Q: What does B3LYP give for calcium iron antimonide (CaFe4Sb12) in Im-3?
A: The volume is 24.8 Å³/atom.

Task: estimate the AM05 result for KV2O4(IO3)3 in Ima2.
Answer: volume 15.1 Å³/atom
Experiment gives KV2O4(IO3)3 (Ima2) a volume of 15.30 Å³/atom (293 K, diffraction).

Task: estimate the rVV10 result for PdGa in P213.
Answer: volume 15.7 Å³/atom
When it is measured, the volume is 14.68 Å³/atom (295 K, diffraction).

Q: What does GGA-PBE give for thiospinel Rh2CuS4?
A: The volume is 17.1 Å³/atom.
When Rh2CuS4 (Fd-3m) is measured, the volume is 16.76 Å³/atom (diffraction).

Q: What does r2SCAN0 give for rhombohedral Bi2Se3 in R-3m?
A: The formation energy is -0.40 eV/atom.
In experiments on it, the formation enthalpy is -140.2 kJ/mol (298 K).

Q: What does revPBE+D3 give for lead tantalum selenide (PbTaSe2) in P-6m2?
A: The formation energy is -0.68 eV/atom.

Task: estimate the RPBE result for MnBr2 in P-3m1 (remark: in its own antiferromagnetic order).
Answer: net magnetic moment 0.00 μB/atom

Task: estimate the HSE result for L12 Rh3Nb.
Answer: elastic constant C33 466 GPa, elastic constant C44 205 GPa and elastic constant C66 205 GPa